Q: What does r2SCAN meta-GGA give for K2Li2TiS4 (P42/mcm)?
A: The cell volume per atom is 24.1 A^3/atom.

Q: What does r2SCAN meta-GGA give for Bi2ZnS4 (C2/m)?
A: The cell volume per atom is 23.8 A^3/atom.

Task: estimate the r2SCAN+rVV10 result for UGeSe4 (P2/m).
Answer: cell volume per atom 27.7 A^3/atom

Q: What does r2SCAN+U give for K5NaCe2(SO4)6 (C2/m)?
A: The cell volume per atom is 14.3 A^3/atom.
When K5NaCe2(SO4)6 (C2/m) is measured, the volume is 14.30 Å³/atom (173 K, diffraction).

Task: estimate the r2SCAN meta-GGA result for Ni15Al4Ge (P4/mmm).
Answer: cell volume per atom 11.0 A^3/atom

Task: estimate the r2SCAN+rVV10 result for PdCl4 (palladium tetrachloride) (C2/c).
Answer: cell volume per atom 23.0 A^3/atom

Q: What does r2SCAN meta-GGA give for PuPt4Ag (F-43m)?
A: The cell volume per atom is 18.0 A^3/atom.

Task: estimate the r2SCAN+rVV10 result for Sc2HI3 (C2/m).
Answer: cell volume per atom 28.6 A^3/atom

Q: What does r2SCAN+rVV10 give for Zr2GeSiTe2 (P-4m2)?
A: The cell volume per atom is 22.6 A^3/atom.

Q: What does r2SCAN+rVV10 give for CsPbVSe4 (P21/m)?
A: The cell volume per atom is 31.9 A^3/atom.

Q: What does r2SCAN+rVV10 give for C10H16N2O7 (P1)?
A: The cell volume per atom is 8.8 A^3/atom.

Q: What does r2SCAN+rVV10 give for Ba2Pd2As (C2/m)?
A: The cell volume per atom is 28.3 A^3/atom.